Formula  Space group  System  Theory  Volume [Å³ per atom]  experimental value
ordered Si0.125Ge0.875  Pmm2, orthorhombic  -  GFN1-xTB (tight binding)  24  -
CoPd  Pmmn, orthorhombic  -  PET-OMat-S (machine-learned potential)  13  -
TiMo7  C2/m  -  r²SCAN  16  -
Pb2BiAsO6  P4/mmm, tetragonal  -  PBEsol  14  -
ordered Hg0.5Zn0.5Te  P-4m2, tetragonal  -  LDA  31  -
InAl2PAs2  I-4m2, tetragonal  at 2 GPa  GFN1-xTB (tight binding)  23  -
Fe2Co3Ni3  R-3m, rhombohedral  -  PBE  11  -
ordered TiSi0.5Ge0.5  P-6m2, hexagonal  -  LDA  16  -
Sb3N5  Cmcm, orthorhombic  -1.2% uniaxial strain along [001]  PBEsol  14  -
B-diniobium pentoxide  C2/c, monoclinic  -  r²SCAN  12  volume = 11.91 Å³/atom (diffraction)
alpha-cristobalite SiO2  P41212  at 12 GPa  SevenNet-l3i5 (machine-learned potential)  11  SiO2 (P41212) at ambient pressure: volume = 14.35 Å³/atom (diffraction)
TiMoS4  P-6m2, hexagonal  -  PBE+D3(BJ)  18  -
Hf2Ge  I4/mcm, tetragonal  +1% biaxial strain in the (001) plane  MACE-MPA-0 (machine-learned potential)  20  -
In3ScAl2N6  P31m, trigonal  -  PBE  14  -
In3Ga2Al3N8  P3m1, trigonal  -  PBE  13  -
ordered MgTe0.75Se0.25  P-43m, cubic  -  PET-OMat-S+D3(BJ) (machine-learned potential)  31  -